Simulation summary

trigonal TaSi<sub>5</sub>C<sub>6</sub> (P3m1, trigonal) by GGA-PBEsol → DOS within ~0.4 eV of E<sub>F</sub> 0.216 states/eV per atom
paraelectric LiNbO<sub>3</sub> by HSE06@PBE → computed band gap 4.46 eV [experimental value: LiNbO3 (R3c): band gap 4.0 eV (approximate)]
AgRu3Si2 (P6/mmm) by SevenNet-l3i5 (machine-learned potential) → compression modulus 195 GPa
B2 AuCd, (110) plane strained biaxially by +0.5% by PET-OMAD-S (machine-learned potential) → V/N 18.3 Å³ per atom [experimental value: unstrained AuCd (Pm-3m): volume 18.30 Å³/atom (diffraction)]
tetragonal HfTiZr<sub>2</sub>O<sub>8</sub> (P-42m, tetragonal), uniaxial [001] strain of +1.5% by GGA-PBE → E<sub>strain</sub> 1.906 meV/atom, σ (uniaxial, tension positive) 3.631 GPa
monoclinic Sn<sub>4</sub>SiGe<sub>3</sub> (Cm, monoclinic), (001) plane strained biaxially by +1.5% by PET-OMAD-S (machine-learned potential) → E<sub>strain</sub> 3.336 meV/atom, mean in-plane normal stress in the tension-positive convention 1.248 GPa
orthorhombic Be<sub>2</sub>CrO<sub>4</sub> (Pbam, orthorhombic) by PBE+U → maximum atom-resolved spin moment 2.080 μB
trigonal AgIn (P3m1, trigonal), uniaxial [0001] strain of +1.6% by GGA-PBEsol → V/N 20.3 Å³ per atom
rhombohedral HfMoCN (R3m, rhombohedral) by rev-vdW-DF2 (remark: doubtful: it includes the strain energy of another functional's geometry) → formation energy per atom -0.89 eV/atom
monoclinic GeSi<sub>2</sub>O<sub>6</sub> (C2, monoclinic) by GGA-PBE → V/N 13.7 Å³ per atom
trigonal Sr<sub>3</sub>Hf<sub>2</sub>SnO<sub>9</sub> (P-3m1, trigonal), (0001) plane strained biaxially by -1.6% by GGA-PBEsol → reciprocal of the direction-averaged inverse hole effective mass 1.164 m0, E<sub>strain</sub> 6.984 meV/atom, mean in-plane normal stress in the tension-positive convention -4.984 GPa
tetragonal InGeSbTe<sub>4</sub> (I-4m2, tetragonal) by GGA-PBEsol → formation energy per atom -0.06 eV/atom
cubic LiAg<sub>7</sub> (Fm-3m, cubic), uniaxial [110] strain of +1.6% by GGA-PBEsol → DOS within ~0.2 eV of E<sub>F</sub> 0.276 states/eV per atom
cubic Cs<sub>2</sub>PdF<sub>6</sub> (Fm-3m, cubic), uniaxial [111] strain of -1% by SCAN (remark: doubtful) → reciprocal of the direction-averaged inverse hole effective mass 5.106 m0
Au by GGA-PBE → DOS within ~0.2 eV of E<sub>F</sub> 0.292 states/eV per atom, average Fermi velocity 13.30 10⁵ m/s, Hill-averaged shear modulus G<sub>H</sub> 19.65 GPa, isotropic Young's modulus in the Voigt–Reuss–Hill (VRH) scheme 56.30 GPa, single-crystal elastic constant C11 154.2 GPa, single-crystal elastic constant C12 131.4 GPa [experimental value: shear modulus 27.6 GPa (fcc, 293 K), Young's modulus 78.5 GPa (fcc, hard-drawn metal), C11 192.44 GPa (single crystal, 296.5 K), C12 157 GPa (fcc)]
β-quartz SiO<sub>2</sub>, (10-10) plane strained biaxially by -0.75% by GGA-PBE → E<sub>strain</sub> 1.029 meV/atom, mean in-plane normal stress in the tension-positive convention -1.540 GPa